* rocksalt ScN (space group Fm-3m): PET-OMat-S (machine-learned potential) B_0 196 GPa; vs observed: bulk modulus = 221 GPa (powder, synchrotron XRD in a diamond anvil cell to 53.9 GPa)
* Rh: LAK B_0 222 GPa; vs observed: bulk modulus = 270.4 GPa (300 K)
* Y3AlO6 (space group R3): SevenNet-0 (machine-learned potential) B_0 141 GPa
* ordered InP0.25As0.75 (space group I-42m): GGA-PBE B_0 51 GPa
* TaMo7N8 (space group P3m1): MACE-MPA-0 (machine-learned potential) B_0 371 GPa
* Hf5SiN8 (space group F-43m): GGA-PBEsol B_0 238 GPa
* Ti3Mo4 (space group C2/m): PET-OMAD-S (machine-learned potential) B_0 173 GPa
* Sr3ZrTi2O9 (space group P-3m1): WC B_0 178 GPa
* PbSi4Ge5 (space group I-4m2): GFN1-xTB (tight binding) B_0 69 GPa
* ordered SnZr0.5Ti0.5O2S (space group I4mm): MACE-MPA-0 (machine-learned potential) B_0 83 GPa
* B2 RuHf (space group Pm-3m): GGA-PBEsol B_0 214 GPa
* Pb2GeSn (space group P3m1): PET-MAD-S 1.6 (machine-learned potential) B_0 40 GPa